Ca3Cu2Zn2P4 (P-3m1): calculated and measured properties

Lattice constant a. Calculations give 3.993 Å with DFT-PBEsol and 4.014 Å with DFT-r2SCAN. Measurements give 4.034 Å (diffraction).

Volume. Calculations give 18.78 Å³/atom with HISS, 18.12 Å³/atom with PET-OMAD-S (machine-learned potential), 18.62 Å³/atom with r2SCAN+SOC, 18.31 Å³/atom with WC, 18.73 Å³/atom with r2SCAN0, 19.25 Å³/atom with BEEF-vdW, 18.62 Å³/atom with DFT-r2SCAN, 18.41 Å³/atom with r2SCAN+rVV10, 20.39 Å³/atom with vdW-DF2, 18.11 Å³/atom with DFT-PBEsol, 18.94 Å³/atom with DFT-PBE, 18.9 Å³/atom with DFT-HSE06, 18.79 Å³/atom with MN15 and 18.92 Å³/atom with PET-OMat-S (machine-learned potential). Experiment gives 18.71 Å³/atom (diffraction).

Lattice constant c. Calculations give 14.68 Å with DFT-r2SCAN and 14.53 Å with DFT-PBEsol. In the lab it is 14.604 Å (diffraction).